Computed values

Hg2TeS in R-3m
functional: PBEsol
N(E) within ~0.2 eV of E_F: 0.518 states/eV per atom
mean carrier speed at the Fermi energy: 5.893 10⁵ m/s

SiGe in P63/mmc
functional: r²SCAN
N(E) within ~0.2 eV of E_F: 0.322 states/eV per atom
mean carrier speed at the Fermi energy: 12.20 10⁵ m/s
E − E(I-4m2): 19.01 meV/atom

ZrTe2 (zirconium ditelluride), ultrathin sheet, uniaxial strain of +0.5% parallel to the shortest primitive vector
functional: LDA
N(E) within ~0.2 eV of E_F: 0.309 states/eV per atom
strain energy per atom: 0.233 meV/atom
uniaxial stress as force per unit width (positive for tension): 0.228 N/m

rhombohedral AlPtMo3Nb3 in #146
functional: revPBE
N(E) within ~0.2 eV of E_F: 1.248 states/eV per atom

trigonal AlGaNAs in #156, [0001]–[1-100] shear strain: +3%
functional: LDA
N(E) within ~0.2 eV of E_F: 0.137 states/eV per atom
strain energy per atom: 1.875 meV/atom
shear stress: 1.224 GPa

orthorhombic PtCo2Si6 in #71, -2.25% equibiaxial strain in (100)
functional: PBEsol
N(E) within ~0.2 eV of E_F: 0.277 states/eV per atom
strain energy per atom: 13.16 meV/atom
avg. in-plane stress (+ = tension): -6.937 GPa

rhombohedral SnCdPbTe4 in #160, -4.5% axial strain in the [0001] direction
functional: PBE
N(E) within ~0.2 eV of E_F: 0.543 states/eV per atom

LaFeO3 in Pm-3m
functional: PBE+rVV10L
N(E) within ~0.2 eV of E_F: 0.497 states/eV per atom
spin polarization near the Fermi level: -65.72 %
highest spin magnetic moment among all atomic sites: 2.367 μ_B
experimental value: LaFeO3 (Pnma): ordered moment = 4.65 μB (for Fe, 43 K, neutron powder diffraction)

CeLaTa2S2 in P4mm
functional: PBE
N(E) within ~0.2 eV of E_F: 1.304 states/eV per atom

monoclinic Ni2Hf2GeSi3 in #6, +1% axial strain in the [100] direction
functional: PBE
N(E) within ~0.2 eV of E_F: 0.495 states/eV per atom
strain energy per atom: 0.759 meV/atom
uniaxial stress (tension positive): 1.181 GPa

tetragonal Co6TiMgC2 in #123
functional: PBE
remark: doubtful: the average over energy may be far from the value at the Fermi level itself, and can even change the other way
N(E) within ~0.2 eV of E_F: 0.443 states/eV per atom

Ta3W2Ru5 in P2/m
functional: PBE
N(E) within ~0.2 eV of E_F: 0.625 states/eV per atom

cubic LiC in #225
functional: PBEsol+D3(BJ)
N(E) within ~0.2 eV of E_F: 0.559 states/eV per atom
mean carrier speed at the Fermi energy: 5.540 10⁵ m/s

tetragonal tungsten disilicide in #139, -1.2% equibiaxial strain in (001)
functional: LAK
N(E) within ~0.2 eV of E_F: 0.064 states/eV per atom
strain energy per atom: 6.725 meV/atom
avg. in-plane stress (+ = tension): -6.766 GPa

monoclinic Mo5W in #10, -1% axial strain in the [100] direction
functional: PBE
N(E) within ~0.2 eV of E_F: 0.587 states/eV per atom

CuAl2-type NiZr2
functional: BLYP
N(E) within ~0.2 eV of E_F: 1.046 states/eV per atom

cubic WS3 (tungsten trisulfide) in #221
functional: PBE
N(E) within ~0.2 eV of E_F: 0.667 states/eV per atom
mean carrier speed at the Fermi energy: 5.029 10⁵ m/s
Voigt–Reuss–Hill shear modulus: 40.34 GPa
VRH-averaged elastic modulus E: 106.1 GPa
C11: 220.3 GPa
C12: 33.05 GPa

A15 niobium-germanium
functional: r²SCAN
N(E) within ~0.2 eV of E_F: 1.338 states/eV per atom

orthorhombic Cd5ZnP2BiAs in #38
functional: r2SCAN+D3(BJ)
N(E) within ~0.2 eV of E_F: 0.065 states/eV per atom

orthorhombic PdFe7 in #65, +1% axial strain in the [100] direction
functional: PBEsol
N(E) within ~0.2 eV of E_F: 0.936 states/eV per atom
spin polarization near the Fermi level: -2.38 %
highest spin magnetic moment among all atomic sites: 2.695 μ_B

orthorhombic Ni2PdCo3Fe2 in #25, [001]–[010] shear strain: +3.6%
functional: PBE
N(E) within ~0.2 eV of E_F: 0.780 states/eV per atom
spin polarization near the Fermi level: -59.89 %
highest spin magnetic moment among all atomic sites: 2.838 μ_B
strain energy per atom: 6.119 meV/atom
shear stress: 4.614 GPa

Heusler InCu2Lu, [110]–[001] shear strain: +0.75%
functional: PBE
N(E) within ~0.2 eV of E_F: 0.320 states/eV per atom
mean carrier speed at the Fermi energy: 7.292 10⁵ m/s

rhombohedral Ga4C in #166
functional: r²SCAN
N(E) within ~0.2 eV of E_F: 0.255 states/eV per atom
E − E(P-43m): -91.06 meV/atom

cubic Zn3Au in #221, in the unit cell of AuCu3
functional: LDA (VWN)
remark: doubtful
N(E) within ~0.2 eV of E_F: 0.224 states/eV per atom